[HISS] Fe1 Nb3 Ru2 Ti6 (space group Cmmm), under uniaxial strain of -4.5% in the [100] direction: calculated band gap = 0.00 eV
[LC-ωPBE] FeAsO4 (space group C2), on the lattice of FePO4: largest spin moment on one atom = 4.182 μB; vs observed: unstrained FeAsO4 (P21/c): ordered moment 4.01 μB (for Fe, 4.2 K, time-of-flight neutron powder diffraction)